orthorhombic WTiO4 (Cmmm, #65), +1% biaxial strain in the (010) plane; CHGNet 0.3.0 (machine-learned potential) (remark: doubtful: it relaxed to a cell whose proportions differ from the given one's by over 8%); volume per atom 11.7 Å³/atom
tellurium-I; PET-OMat-S (machine-learned potential) (remark: doubtful: it relaxed to a cell whose proportions differ from the given one's by over 8%); volume per atom 35.2 Å³/atom [lab value: volume = 33.94 Å³/atom (diffraction)]
orthorhombic Sn2GeSi (Pmm2, #25); PBE+D3(BJ); volume per atom 28.0 Å³/atom
tetragonal La2CoTiO6 (P4/mmm, #123); RPBE (remark: doubtful: it includes the strain energy of another functional's geometry); formation energy from the elements -2.63 eV per atom
C40 tantalum disilicide (P6422, #181), +1.5% uniaxial strain along [1-100]; DFT-r2SCAN; volume per atom 14.6 Å³/atom [lab value: unstrained TaSi2 (P6422): volume = 14.47 Å³/atom (diffraction)]
rhombohedral Hf2ZrCN (R3m, #160), -1% biaxial strain in the (0001) plane; DFT-r2SCAN; volume per atom 14.5 Å³/atom
cubic Ba2TiZrO6 (Fm-3m, #225); revTPSS (remark: doubtful: it includes the strain energy of another functional's geometry); formation energy from the elements -3.23 eV per atom
Pd2Ir2GeSi (P-6m2); DFT-PBE; formation energy from the elements -0.16 eV per atom